{"formula": "rhombohedral YRh(BO3)2", "sg": "R-3, rhombohedral", "xc": "HSE06", "calculated band-gap energy [eV]": 3.85}
{"formula": "hexagonal Cs2CeAt6", "sg": "P6_3mc, hexagonal", "xc": "r²SCAN+rVV10", "calculated band-gap energy [eV]": 0.68}
{"formula": "double perovskite Y2NiMnO6", "xc": "r²SCAN", "calculated band-gap energy [eV]": 1.90, "experiment": "band gap 1.68 eV (monoclinic B-site ordered double perovskite, ceramic, UV-visible absorption)"}
{"formula": "trigonal KNaSO4", "sg": "P-3m1, trigonal", "xc": "HSE06", "calculated band-gap energy [eV]": 7.19}
{"formula": "orthorhombic BeSiO3", "sg": "Ama2, orthorhombic", "xc": "r²SCAN0", "calculated band-gap energy [eV]": 8.07}
{"formula": "triclinic lithium magnesium nickel oxide (Li2Mg5Ni3O10)", "sg": "P-1, triclinic", "xc": "HSE06", "calculated band-gap energy [eV]": 2.64}
{"formula": "monoclinic KHPO3F", "sg": "P2_1, monoclinic", "xc": "HSE06", "calculated band-gap energy [eV]": 7.44}
{"formula": "trigonal sodium bismuth mercury fluoride (NaBiHgF6)", "sg": "P3, trigonal", "xc": "r²SCAN", "calculated band-gap energy [eV]": 3.62}
{"formula": "hexagonal Si", "sg": "P6_222, hexagonal", "xc": "HSE06", "calculated band-gap energy [eV]": 0.23, "experiment": "Si (diamond structure, Fd-3m): band gap 1.12 eV"}
{"formula": "orthorhombic silver magnesium aluminum sulfide (AgMg2AlS4)", "sg": "Pmn2_1, orthorhombic", "xc": "r²SCAN", "calculated band-gap energy [eV]": 3.17}
{"formula": "trigonal chromium tungsten chloride (CrWCl6)", "sg": "P-31m, trigonal", "xc": "r²SCAN+U+rVV10", "calculated band-gap energy [eV]": 1.92}
{"formula": "orthorhombic rubidium silver vanadium selenide (Rb2AgVSe4)", "sg": "Fddd, orthorhombic", "xc": "PBE", "calculated band-gap energy [eV]": 1.03}
{"formula": "P2NH3F2", "sg": "Cc", "xc": "r²SCAN+D3", "calculated band-gap energy [eV]": 3.89}
{"formula": "BiHgOS", "sg": "C2/m", "xc": "HSE06", "calculated band-gap energy [eV]": 2.38}
{"formula": "rhombohedral potassium lanthanum telluride (KLaTe2)", "sg": "R-3m, rhombohedral", "xc": "HSE06", "calculated band-gap energy [eV]": 2.20}
{"formula": "tetragonal barium hafnium oxide (Ba3Hf2O7)", "sg": "I4/mmm, tetragonal", "xc": "HSE06", "calculated band-gap energy [eV]": 5.18}